Computed values

With DFT (PBE), we obtain for Sr2TiHfO6 (space group P4/mmm) (remark: doubtful: it includes the strain energy of another functional's geometry) a formation energy from the elements of -3.18 eV atom⁻¹. Calculations on WMoS4 (space group Cm) (-3.6% isotropic strain within the (100) plane) with PET-OMAD-S+D3(BJ) (machine-learned potential) yield a strain energy of 45.73 meV/atom and an average in-plane normal stress (+ tensile, − compressive) of -13.13 GPa. Calculations on TiHfS4 (space group P-3m1) with PBE+D3(BJ) yield a formation energy from the elements of -1.53 eV atom⁻¹. Calculations on Hg5Se4Te (space group I-4m2) with Stillinger-Weber (force field) yield an average volume per atom of 29.2 Å³/atom. Calculations on Mg3ZnO4 (space group Pm-3m) with DFT (PBEsol) yield a mass per unit volume of 4.444 g/cm^3, a mean NN distance of 2.114 Å, a cell parameter a of 4.228 Å and a min. NN distance for Zn of 2.114 Å. With DFT (r2SCAN), we obtain for PtSb (space group F-43m) an average volume per atom of 26.3 Å³/atom. Experimentally, PtSb (P63/mmc) has a volume of 20.10 Å³/atom (diffraction). Calculations on NbOCl3 (space group P42/mnm) (at 1.5 GPa) with r2SCAN+D3(BJ) yield a volume change of -6.560 %. With DFT (PBE), we obtain for CrMnO4 (space group Cmmm) an average volume per atom of 9.5 Å³/atom. As measured, CrMnO4 (Cmcm) has a volume of 12.84 Å³/atom (298 K, diffraction). With DFT (PBEsol), we obtain for calcium titanium oxide (space group P4mm) (remark: doubtful: two programs disagree under PBEsol) a static dielectric constant κ of 43.1. In the lab, CaTiO3 (Pnma) shows a static permittivity of 167.7 (ceramic, 298 K, at 1 MHz). Calculations on Fe3Co2Ni7 (space group P-4m2) with revPBE yield a calculated band-gap energy of 0.00 eV. Calculations on Sr2TiNbO6 (space group P4/mmm) (-1% isotropic strain within the (001) plane) with PET-OMat-S (machine-learned potential) yield a strain energy of 2.970 meV/atom and an average in-plane normal stress (+ tensile, − compressive) of -3.753 GPa. With PET-OMat-S (machine-learned potential), we obtain for Ta2Nb2WSi5 (space group R-3m) an average volume per atom of 16.9 Å³/atom. With DFT (PBEsol), we obtain for Ni2GeSi (space group Pmn2_1) (+2% isotropic strain within the (001) plane) a calculated band-gap energy of 0.00 eV. Calculations on HfNbO4 (space group I4_1/amd) with DFT (PBE) yield a mass per unit volume of 8.681 g/cm^3, a mean NN distance of 2.178 Å, a cell parameter a of 5.037 Å, a c-axis length of 10.12 Å and a mean Nb-site bond distance (CN = 8) of 2.175 Å. With rev-vdW-DF2, we obtain for Mo4SSeTe6 (space group P3m1) (+2.25% uniaxial strain along [11-20]) a calculated band-gap energy of 0.00 eV. With PBE+SOC, we obtain for Mg2HgZnO4 (space group P4mm) ([110]–[001] shear strain: +3.6%) a calculated band-gap energy of 0.00 eV. With rev-vdW-DF2, we obtain for body-centered cubic molybdenum an average DOS within approximately ±0.2 eV of the Fermi level of 0.628 states/eV per atom, an average vF of 7.945 10⁵ m/s, a direction-averaged Drude plasma frequency of 8.750 eV and a mean ρ0 × λ over crystal directions of 5.897 10⁻¹⁶ Ω m². Measurements on it find a plasma energy of 7.5 eV. Measurements on Mo (Im-3m) find a product of resistivity and mean free path of 7.7 10⁻¹⁶ Ω m² (film, 295 K, by Fuchs' model, Fuchs-Sondheimer fit of resistivity against thickness). With DFT (r2SCAN), we obtain for HfZr2TiSi4 (space group Pm) an average DOS within approximately ±0.2 eV of the Fermi level of 0.252 states/eV per atom. With DFT (PBEsol), we obtain for Al2PAs (space group P-4m2) (uniaxial strain ε = +1% along [110]) a lowest ω_opt(Γ) (< 0 if imaginary) of 84.14 1/cm. Calculations on lead difluoride (space group P2_12_12_1) (keeping the SnF2 lattice) with HSE06@PBE yield a calculated band-gap energy of 5.47 eV. When unstrained PbF2 (cubic, Fm-3m) is measured, the band gap is 5.0 eV. Calculations on KMgSb (space group P4/nmm) (ε_biax = -3% in the (001) plane, all other strains zero) with PET-OMat-S (machine-learned potential) yield a strain energy of 11.50 meV/atom and an average in-plane normal stress (+ tensile, − compressive) of -1.980 GPa. Calculations on KLaSn2O6 (space group Amm2) with SevenNet-0+D3(BJ) (machine-learned potential) yield a formation energy from the elements of -2.26 eV atom⁻¹. With rVV10, we obtain for TaW3Se4Te4 (space group P3m1) a formation energy from the elements of -0.25 eV atom⁻¹. With DFT (PBEsol), we obtain for eta2-AlCu (P-1 before relaxation) an average volume per atom of 13.6 Å³/atom. In experiments on it, the volume is 14.03 Å³/atom (diffraction). Calculations on iron diantimonide (space group Pnnm) with vdW-DF (remark: without LO-TO splitting) yield a highest optical phonon frequency at Γ of 238 1/cm. Experiment gives FeSb2 (Pnnm) a highest zone-centre phonon of 277 cm⁻¹ (at 5 K, by infrared reflectance, on a single crystal). With rev-vdW-DF2, we obtain for selane (space group P4_2nm) a conduction-band effective mass of 0.28 mₑ. With SevenNet-0 (machine-learned potential), we obtain for In6GaSb7 (space group R3m) a lowest ω_opt(Γ) (< 0 if imaginary) of 17.70 1/cm. Calculations on LaHg2 (space group P6/mmm) with DFT-LDA yield a lowest ω_opt(Γ) (< 0 if imaginary) of 51.42 1/cm. With EAM (force field), we obtain for PtCu2 (space group P-3m1) a lowest ω_opt(Γ) (< 0 if imaginary) of 69.83 1/cm. With DFT (PBE), we obtain for LaScAl2O6 (space group I-42m) a conduction-band effective mass of 1.37 mₑ. With revPBE+D3(BJ), we obtain for InGa3O6 (space group R3) a calculated band-gap energy of 2.31 eV. As measured, (In0.25Ga0.75)2O3 (alloy) has a band gap of 4.55 eV (film). With rev-vdW-DF2, we obtain for Ge2Bi2Te5 (space group R3m) (uniaxial strain ε = -1% along [1-100]) an average volume per atom of 31.7 Å³/atom.